First-principles data

Al2PSb [P3m1, no. 156], at 1 GPa | r²SCAN+D4 | volume 24.1 Å³/atom
NiAs-type PdTe | DFT (PBEsol) | resistivity from phonons at 300 K (in the basal plane) 25.45 μΩ cm | resistivity from phonons at 300 K (along c) 16.94 μΩ cm | electron-phonon coupling constant λ 0.642; vs measured: resistivity = 61.7 μΩ cm (NiAs-type hexagonal, single crystal, 300 K, four-probe resistivity), electron–phonon coupling constant = 0.7 (polycrystal, by McMillan's formula, McMillan formula from Tc and a Debye temperature of 200 K)